orthorhombic Al3In4Sb7 (space group Imm2), neutral In vacancy defect (site 1 of 2), supercell size: 28 atoms
functional: HSE06
calculated widest gap near the Fermi level: 0.540 eV
calculated gap between filled and empty levels: 0.000 eV

Ga4Se3S (space group Pmn21), neutral Ga vacancy (site 1 of 4), 32-atom cell
functional: HSE06+D3(BJ)
calculated widest gap near the Fermi level: 1.598 eV
calculated gap between filled and empty levels: 0.000 eV

rhombohedral CdN3O6Tl (space group R3)
functional: PBEsol
calculated widest gap near the Fermi level: 1.989 eV
calculated gap between filled and empty levels: 1.989 eV

tetragonal perovskite HfO3Sr
functional: HSE06
calculated widest gap near the Fermi level: 5.698 eV
calculated gap between filled and empty levels: 5.698 eV
measured: HfO3Sr (cubic perovskite, Pm-3m): band gap 6.1 eV

SrCaY4S8 (space group R3m), neutral S interstitial, 28-atom cell
functional: LDA
calculated widest gap near the Fermi level: 1.936 eV
calculated gap between filled and empty levels: 1.936 eV

CaTeO4 (space group I41/a), neutral O vacancy, 24-atom cell
functional: HSE06@PBE
calculated widest gap near the Fermi level: 3.777 eV
calculated gap between filled and empty levels: 3.777 eV

cubic F6Fr2LuRb (space group Fm-3m), Cl at the F position, 1 in every 18 substituted
functional: HISS
calculated widest gap near the Fermi level: 7.475 eV
calculated gap between filled and empty levels: 7.475 eV

trigonal MgPbS3Sn (space group P3m1), neutral Mg vacancy defect, supercell size: 24 atoms
functional: HSE06
calculated widest gap near the Fermi level: 1.147 eV
calculated gap between filled and empty levels: 1.147 eV

trigonal O9SnSr3Ti2 (space group P-3m1)
functional: HSE06
calculated widest gap near the Fermi level: 4.146 eV
calculated gap between filled and empty levels: 4.146 eV

orthorhombic SnTe (space group Pnma), Ge at the Sn position, 1 in every 16 substituted
functional: HISS
calculated widest gap near the Fermi level: 0.761 eV
calculated gap between filled and empty levels: 0.761 eV
measured: undoped SnTe (Fm-3m): band gap 0.2 eV

Y2Sc4O9 (space group Cm)
functional: HSE12s
calculated widest gap near the Fermi level: 5.653 eV
calculated gap between filled and empty levels: 5.653 eV

triclinic Cd5Hg2S8Zn (space group P1)
functional: HSE06
calculated widest gap near the Fermi level: 1.745 eV
calculated gap between filled and empty levels: 1.745 eV